Calculated properties

| Crystal | Symmetry | System | Theory | Remark | Calculated E_g [eV] | lab value |
|---|---|---|---|---|---|---|
| Ca2AlN4 | I4/mmm | on the lattice of Ca2AlO4 | hybrid DFT (HSE06) | - | 0.00 | - |
| Mn2Al | I4/mcm | - | hybrid DFT (HSE06) | not the ground state; doubtful | 0.00 | - |
| BaZnAsH | P3m1 | - | TASK | - | 1.95 | - |
| ZnAlSiN3 | P21 | - | evGW0@r2SCAN | - | 5.42 | - |
| MgZn2O3 | I4/mmm | under 1.5 GPa pressure | GW (G0W0@r2SCAN) | - | 3.63 | MgZn2O3 (alloy, P63mc): band gap = 3.99 eV (film, optical transmission) |
| chalcopyrite zinc germanium nitride | - | - | GW (G0W0@r2SCAN) | - | 3.04 | ZnGeN2 (Pna21): band gap = 3.2 eV |
| ordered Zn0.4Hg0.6S0.2Te0.8 | Cm | - | hybrid DFT (HSE06) | - | 0.51 | - |
| NiLi7 | Fm-3m | - | PBEsol+DMFT | - | 0.00 | - |
| RhBiSe | P213 | - | HISS | - | 0.94 | - |
| ordered Ge0.75Si0.25 | R3m | under biaxial strain of -1% in the (0001) plane | evGW0@r2SCAN | - | 0.92 | - |
| MoPt2-type VNi2 | - | under uniaxial strain of +3% in the [001] direction | hybrid DFT (HSE06) | - | 0.00 | - |
| γ′-TiCo3 | - | under biaxial strain of -1.2% in the (111) plane | DFT (LDA) | - | 0.00 | - |
| ordered HgS0.75Se0.125Te0.125 | R3m | with the lattice vectors of Cd8S6SeTe | DFT (r2SCAN) | - | 0.00 | - |
| HfRhPdAg | Pmmm | - | HSE12 | - | 0.00 | - |
| Mg3Pd2AuGa3 | P-62m | - | hybrid DFT (HSE06) | - | 0.00 | - |
| ordered Cs0.4Na0.6H | C2/m | - | hybrid DFT (HSE06) | - | 3.87 | - |